Calculated properties

Calculations on RbTlBa₂Cl₆ in R3 with HSE06 yield a calculated lowest direct bandgap of 5.709 eV, a harmonic mean of the directional hole effective masses of 7.010 mₑ, a G_VRH of 5.60 GPa, a Hill-averaged Young's modulus of 15.14 GPa, a second-order elastic constant C11 of 27.46 GPa and a second-order elastic constant C12 of 16.78 GPa.
Calculations on In₂GaP₂Sb in I4̄m2 (P = 0.5 GPa) with HSEsol yield a calculated lowest direct bandgap of 0.722 eV.
Calculations on BaSrHf₂O₆ in R3 (+2.25% [0001]/[112̄0] shear strain) with DD-RSH-CAM yield a calculated lowest direct bandgap of 7.603 eV.
Calculations on MgGa2GeN4 in I-42m with DD-r²SCANH+SOC yield a calculated lowest direct bandgap of 4.017 eV.
Calculations on ScAlTe₃ in P2₁/m with HSE06 yield a calculated lowest direct bandgap of 1.785 eV and a harmonic mean of the directional hole effective masses of 0.966 mₑ.
With DSH, we obtain for SnGeO4 in I-4m2 a calculated lowest direct bandgap of 4.992 eV.
Calculations on Rb₂TlI₃ in Immm (ε_biax = -1.5% in the (001) plane) with HSE06 yield a calculated lowest direct bandgap of 4.217 eV, a strain energy of 1.360 meV atom⁻¹ and an average in-plane normal stress (+ tensile, − compressive) of -0.304 GPa.
With vdW-DF-cx, we obtain for NaLaGeO₄ in P4/nmm (at the lattice parameters of NaLaHfO₄) a calculated lowest direct bandgap of 1.305 eV.
Measurements on SnSe (Pnma) find a smallest direct gap of 1.2 eV (orthorhombic, 300 K). With evGW@r²SCAN, we obtain for orthorhombic SnSe in Pnma a calculated lowest direct bandgap of 1.369 eV.
With SCAN+rVV10, we obtain for AgGa₃As₂Te₂ in P4̄m2 (remark: doubtful: the gap is so narrow that the bands may be crossed or inverted) a calculated lowest direct bandgap of 0.049 eV.
Calculations on ScInS₂ in R3m (ε_biax = -2.4% in the (0001) plane) with HSE06 yield a calculated lowest direct bandgap of 2.058 eV, a strain energy of 9.690 meV atom⁻¹ and an average in-plane normal stress (+ tensile, − compressive) of -2.824 GPa.
Calculations on Zn₂PbSeS₃ in Cm (at the lattice parameters of Zn₂SnSeS₃) with evGW@r²SCAN yield a calculated lowest direct bandgap of 1.722 eV.
Calculations on CsBaF₃ in R3c (at the lattice parameters of FrBaF₃) with PBE0+SOC yield a calculated lowest direct bandgap of 8.205 eV.
Calculations on ZnIn₂SnN₄ in I4̄ with HSE06 yield a calculated lowest direct bandgap of 0.804 eV and a harmonic mean of the directional hole effective masses of 0.198 mₑ.
With HSE06+D3(BJ), we obtain for InBr2Cl in P1 a calculated lowest direct bandgap of 4.123 eV.
With r²SCAN, we obtain for BaLi₂SiTe₃Se in Cm a calculated lowest direct bandgap of 1.293 eV.
When unstrained Si3N4 (Fd-3m) is measured, the band gap is 5.05 eV. Calculations on γ-Si₃N₄ (under uniaxial strain of +1.5% in the [111] direction) with HLE17 yield a calculated lowest direct bandgap of 4.193 eV.
With HSE06+D3(BJ), we obtain for BiN2F5 in Immm (+3.6% shear strain between [010] and [100]) a calculated lowest direct bandgap of 4.852 eV, a strain energy of 0.418 meV atom⁻¹ and a shear stress component of 0.203 GPa.
Calculations on Cu2In2SeSTe2 in C2 with LDA (remark: doubtful: the gap is so narrow that the bands may be crossed or inverted) yield a calculated lowest direct bandgap of 0.047 eV.
With rVV10, we obtain for ZrSnPtS6 in P3m1 (+0.75% shear strain between [11-20] and [1-100]) a calculated lowest direct bandgap of 1.156 eV.
Calculations on Sc₃InAl₂N₆ in P3̄m1 with TASK yield a calculated lowest direct bandgap of 2.947 eV.
Calculations on Ba3SrAg4Se6 in Cm (-0.5% biaxial strain in the (100) plane) with B3PW91 yield a calculated lowest direct bandgap of 2.324 eV.
With r²SCAN+rVV10, we obtain for BaAg₂GeS₄ in I222 a calculated lowest direct bandgap of 1.120 eV.
With optPBE-vdW, we obtain for K2Mg2SbBi in P4mm a calculated lowest direct bandgap of 0.869 eV.
Measurements on SrNb2O6 (P21/c) find a band gap of 4.18 eV (powder, UV-vis diffuse reflectance absorption edge). With HSEsol, we obtain for SrNb₂O₆ in C2/m a calculated lowest direct bandgap of 5.139 eV.
With SCAN0, we obtain for SiSn in Pmma (+3.6% biaxial strain in (001), no Poisson relaxation) a calculated lowest direct bandgap of 0.255 eV.
Calculations on CdSbO₂F in P2₁/m (ε_biax = +0.5% in the (100) plane) with HSE06+D3(BJ) yield a calculated lowest direct bandgap of 3.243 eV, a strain energy of 0.341 meV atom⁻¹ and an average in-plane normal stress (+ tensile, − compressive) of 0.728 GPa.
Calculations on Ga₃B₄P₇ in I4̄m2 with PBEsol yield a calculated lowest direct bandgap of 0.260 eV.
Calculations on NaAlHfO₄ in I4̄ (at the lattice parameters of NaAlVO₄) with HSE06 yield a calculated lowest direct bandgap of 6.269 eV.
With PBEsol, we obtain for TiRuIrAl in F4̄3m (remark: doubtful: the gap is so narrow that the bands may be crossed or inverted) a calculated lowest direct bandgap of 0.360 eV.
With DSH, we obtain for Ba₃Sb₂O₈ in R3̄m (ε_biax = +1.2% in the (0001) plane) a calculated lowest direct bandgap of 6.441 eV.
With evGW0@r²SCAN, we obtain for BeZn₃S₄ in P4̄m2 a calculated lowest direct bandgap of 4.322 eV.